{"formula": "Ga4TeSeS2", "case": "two-dimensional crystal", "xc": "r²SCAN+D3(BJ)", "remark": "doubtful", "electron affinity [eV]": 3.90}
{"formula": "tetragonal YSc2N3", "sg": "I4/mmm", "xc": "PET-MAD-S 1.6 (machine-learned potential)", "shear modulus (Hill average) [GPa]": 142.8, "Young's modulus (Hill average) [GPa]": 333.2, "elastic constant C11 [GPa]": 355.7, "elastic constant C12 [GPa]": 73.02, "elastic constant C13 [GPa]": 71.79, "elastic constant C33 [GPa]": 356.6}
{"formula": "tetragonal PtCo6Fe", "sg": "P4/mmm", "xc": "SCAN", "net moment [μB/atom]": 1.77}
{"formula": "tetragonal CuAl2", "sg": "I4/mmm", "case": "9 GPa", "observed": "CuAl2 (I4/mcm) at ambient pressure: volume = 14.96 Å³/atom (diffraction)", "xc": "SevenNet-l3i5 (machine-learned potential)", "volume [Å³/atom]": 13.4}
{"formula": "orthorhombic SnGeO4", "sg": "Pmn2_1", "case": "under biaxial strain of -3% in the (010) plane, other dimensions fixed", "xc": "PBE", "mean distance to the nearest neighbour [Å]": 1.931, "shortest distance from O to its first shell of neighbours [Å]": 1.882, "longest distance from O to its first shell of neighbours [Å]": 2.064}
{"formula": "hexagonal MgLi7", "sg": "P-6m2", "case": "+1.6% biaxial strain parallel to (0001)", "xc": "MEAM (force field)", "energy relative to the unstrained cell [meV/atom]": 1.017, "mean in-plane stress, positive in tension [GPa]": 0.489}
{"formula": "tetragonal Zr2LaNaO6", "sg": "I-42m", "xc": "BLYP", "energy of formation [eV/atom]": -3.39}
{"formula": "rhombohedral SnC", "sg": "R3m", "xc": "PBEsol", "volume [Å³/atom]": 16.2}
{"formula": "trigonal PtSnS2Se2", "sg": "P-3m1", "xc": "rev-vdW-DF2", "remark": "doubtful: the gap is so narrow that the bands may be inverted", "mean electron mass [m_e]": 0.33}
{"formula": "TaWNbS6", "case": "two-dimensional crystal", "xc": "PBE", "work function [eV]": 5.77}
{"formula": "tetragonal SnRu2SrO6", "sg": "P4/mmm", "case": "8 GPa", "xc": "SevenNet-0 (machine-learned potential)", "volume [Å³/atom]": 12.0}
{"formula": "ZrPtSSe3", "case": "two-dimensional crystal", "xc": "HSE06@PBE", "remark": "doubtful", "electron affinity [eV]": 4.60}